SOGGA gives Zr4CoRh [P4/nmm] (2 + 2 superlattice) (remark: doubtful: it includes the strain energy of another functional's geometry) a ΔHf of -0.3 eV/atom.

B1WC predicts that ordered Cs1.5Rb0.5Sn2BiSb [Cm] (SL with (m, n) = (1, 1)) (remark: doubtful: the step to a band edge, which was taken from another method's bands, may not hold here) has a calculated band-gap energy of 0.5 eV.

MACE-MPA-0 (machine-learned potential) gives RhCuZr2 [Cmmm] (SL with (m, n) = (1, 1)) a mean atomic volume of 18 Å³ per atom.

r2SCAN meta-GGA gives WB2 (tungsten diboride) [R-3m] a D(E) averaged from about 0.4 eV below to about 0.4 eV above EF of 0.266 states/eV per atom.

As measured, Fe2MnGe (alloy, P63/mmc) has a saturation moment per atom of 1.275 μB (10 K, SQUID magnetometry up to 5 T). GGA-PBEsol predicts that Fe2MnGe [P4/mmm] has a total magnetic moment per atom of 1.5 μB per atom.

PET-OMat-S (machine-learned potential) gives CoLaSi3 [I4mm] a ΔHf of -0.7 eV/atom.

HISS gives LaAgPb [P63mc] a calculated band-gap energy of 0.0 eV.

SevenNet-l3i5 (machine-learned potential) gives U2SOTe2 [P21/m] (2 + 2 superlattice) a B0 of 58 GPa.

MS-B86bl gives Mo2Ta [Fd-3m] a D(E) averaged from about 0.4 eV below to about 0.4 eV above EF of 0.938 states/eV per atom.

r2SCAN meta-GGA gives PbCaLi4P2H2 [Amm2] (SL with (m, n) = (1, 1)) a mean atomic volume of 16 Å³ per atom.

HSE06 hybrid DFT gives A15 Nb3Sb a D(E) averaged from about 0.4 eV below to about 0.4 eV above EF of 0.425 states/eV per atom.

r2SCAN meta-GGA gives NiFeTa3 [Cmme] (SL with (m, n) = (2, 2)) a calculated band-gap energy of 0.0 eV.

GGA-PBEsol predicts that ordered Cs0.5Rb0.5AgCdSe2 [P-4m2] (SL with (m, n) = (2, 2)) has a ΔHf of -0.7 eV/atom.

GGA-PBEsol predicts that Fe6Sc2N [P4/mmm] has a D(E) averaged from about 0.4 eV below to about 0.4 eV above EF of 0.839 states/eV per atom, a spin polarization near the Fermi level of -32.47 % and a highest spin moment of any atom of 2.004 μ_B.

optB86b-vdW predicts that ordered Mo0.5W0.5N2 [P-6m2] (SL with (m, n) = (1, 1)) has a CBM effective mass of 0.93 m₀.

r²SCAN+rVV10 predicts that a freestanding sheet of BSe (boron monoselenide) (2L, θ = 180°, Se atop Se) has a bilayer binding energy of 0.183 J m⁻².